{"compound": "rutile FeF2", "space_group": "P42/mnm", "method": "OFR2", "local spin moment on Fe [μ_B]": 3.31, "lab value": "ordered moment 3.93 μB (rutile, single crystal, for Fe, high-energy nonresonant magnetic x-ray diffraction)"}
{"compound": "KFeO2 (potassium iron oxide)", "space_group": "Pbca", "method": "HSE06+D3", "local spin moment on Fe [μ_B]": 3.71, "lab value": "ordered moment 3.91 μB (for Fe)"}
{"compound": "ferrosilite (FeSiO3)", "space_group": "Pbca", "method": "r2SCAN+U", "local spin moment on Fe [μ_B]": 3.48}
{"compound": "inverse Heusler Fe2CoSi", "space_group": "F-43m", "method": "vdW-DF-cx", "local spin moment on Fe [μ_B]": 2.62, "local spin moment on Co [μ_B]": 1.04}
{"compound": "gamma′-Fe4N", "method": "r2SCANh", "local spin moment on Fe [μ_B]": 3.21, "lab value": "ordered moment 3 μB (for Fe, corner site, approximate)"}
{"compound": "chalcopyrite CuFeS2", "method": "vdW-DF3-opt2", "local spin moment on Fe [μ_B]": 2.81, "lab value": "ordered moment 3.8 μB (chalcopyrite, for Fe)"}
{"compound": "Fe2Ge3 (iron germanide)", "space_group": "P-4c2", "method": "PBE+D3", "local spin moment on Fe [μ_B]": 0.00}
{"compound": "Ba2BiFeS5 (barium bismuth iron sulfide)", "space_group": "Pnma", "method": "r2SCAN+rVV10", "local spin moment on Fe [μ_B]": 3.47, "lab value": "ordered moment 3.78 μB (orthorhombic Pnma, for Fe, neutron powder diffraction)"}
{"compound": "FeBr2 (iron bromide)", "space_group": "P-3m1", "method": "PBE+U", "local spin moment on Fe [μ_B]": 3.61, "lab value": "ordered moment 4.4 μB (hexagonal, for Fe, neutron diffraction)"}
{"compound": "CdCl2-type FeCl2", "method": "RPBE", "local spin moment on Fe [μ_B]": 3.53, "lab value": "ordered moment 4.4 μB (hexagonal, for Fe, neutron diffraction)"}
{"compound": "magnetite (Fe3O4)", "method": "BLYP", "local spin moment on Fe [μ_B]": 3.41, "lab value": "ordered moment 3.6 μB (single crystal, for Fe, 298 K, B (octahedral) site, possibly 1.2% Ti, room temperature uncertain)"}
{"compound": "gillespite I (BaFeSi4O10)", "method": "B3LYP", "local spin moment on Fe [μ_B]": 3.44}
{"compound": "D03 Fe3Ga", "method": "OFR2", "local spin moment on Fe [μ_B]": 2.42, "lab value": "ordered moment 1.5 μB (for Fe, 298 K, site A)"}
{"compound": "L10 FePt", "space_group": "P4/mmm", "method": "r2SCAN+D4", "local spin moment on Fe [μ_B]": 3.28, "local spin moment on Pt [μ_B]": 0.40, "lab value": "ordered moment 2.8 μB (for Fe, by neutron diffraction, on a bulk sample)"}
{"compound": "cubic Cs2NaFeCl6", "method": "DFT-LDA", "local spin moment on Fe [μ_B]": 3.74, "lab value": "ordered moment 3.4 μB (for Fe, 1.5 K, neutron powder diffraction)"}
{"compound": "chromite (FeCr2O4)", "method": "MS2", "local spin moment on Fe [μ_B]": 3.15, "local spin moment on Cr [μ_B]": 2.36}